{"compound": "mcconnellite (copper(I) chromite)", "method": "PBE0", "isotropic shear modulus [GPa]": 61.1, "effective isotropic Young modulus Y [GPa]": 164, "orientation-averaged Poisson's ratio": 0.342, "C11 [GPa]": 254, "C12 [GPa]": 79.7, "C13 [GPa]": 126, "experiment": "C11 242 GPa (experimental value quoted from Aktas et al.)"}
{"compound": "Re2C", "space_group": "P63/mmc", "method": "HSE06+D3", "isotropic shear modulus [GPa]": 327, "effective isotropic Young modulus Y [GPa]": 798, "orientation-averaged Poisson's ratio": 0.221, "C11 [GPa]": 869, "C12 [GPa]": 261, "C13 [GPa]": 229}
{"compound": "orthorhombic calcium zirconium oxide", "method": "revPBE+D3", "isotropic shear modulus [GPa]": 88.6, "effective isotropic Young modulus Y [GPa]": 223, "orientation-averaged Poisson's ratio": 0.257, "C11 [GPa]": 294, "C12 [GPa]": 84.8, "C13 [GPa]": 111, "experiment": "Young's modulus 180 GPa (ceramic)"}
{"compound": "cubic barium titanium oxide", "method": "vdW-DF3-opt2", "isotropic shear modulus [GPa]": 115, "effective isotropic Young modulus Y [GPa]": 284, "orientation-averaged Poisson's ratio": 0.230, "C11 [GPa]": 310, "C12 [GPa]": 108, "C13 [GPa]": 108, "experiment": "Young's modulus 120 GPa (cubic, ceramic, above Tc), C11 214 GPa (cubic), C12 140 GPa (cubic); BaTiO3 (P4mm): Poisson's ratio 0.31 (polycrystal); BaTiO3 (tetragonal, P4mm): shear modulus 67 GPa (293 K, polycrystal average from single-crystal data)"}